With HSE06, we obtain for MgPbSn2O6 (R3, No. 146) a calculated direct gap E_g,dir of 3.474 eV.

With rev-vdW-DF2, we obtain for PbSn5O6 (P4mm, No. 99) ((001) plane strained biaxially by -1.5%) a calculated direct gap E_g,dir of 1.586 eV.

With LDA, we obtain for MgZn2S3 (Pmn2_1, No. 31) a calculated direct gap E_g,dir of 2.538 eV.

With HSEsol, we obtain for ScTaO4 (P-1, No. 2) (uniaxially strained by +1.5% along [100], zero transverse strain) a calculated direct gap E_g,dir of 5.001 eV.

With HSE06@PBE, we obtain for Ca2SnO4 (Pbam, No. 55) (under uniaxial strain of -1.5% in the [001] direction) a calculated direct gap E_g,dir of 4.413 eV. In the lab, unstrained Ca2SnO4 (Pbam) shows a band gap of 5.05 eV.

Calculations on Pb3STe2 (I4/mmm, No. 139) ((001) plane strained biaxially by -0.8%) with HSE03 yield a calculated direct gap E_g,dir of 0.531 eV.

Calculations on InGa2As3 (Imm2, No. 44) (P = 1.5 GPa) with HSE06 yield a calculated direct gap E_g,dir of 1.105 eV.

With rev-vdW-DF2, we obtain for SnMgO2 (P4/nmm, No. 129) a calculated direct gap E_g,dir of 1.793 eV.

With PBE0, we obtain for In7PAs6 (R3, No. 146) a calculated direct gap E_g,dir of 1.189 eV.

With HSE06, we obtain for SiGe (R3m) (-3% biaxial strain in the (11-20) plane) a calculated direct gap E_g,dir of 1.152 eV.

Calculations on ordered GaTe0.5Se0.5 (P-3m1, No. 164) (uniaxially strained by +1.5% along [1-100], zero transverse strain) with LDA (remark: doubtful: the gap is so narrow that the bands may be crossed or inverted) yield a calculated direct gap E_g,dir of 0.111 eV. When GaTe0.5Se0.5 (alloy, monoclinic, C2/m) is measured, the band gap is 1.8 eV (nanostructure, photoluminescence).

With GW (G0W0@PBEsol), we obtain for LiAgF2 (R-3m, No. 166) a calculated direct gap E_g,dir of 4.015 eV.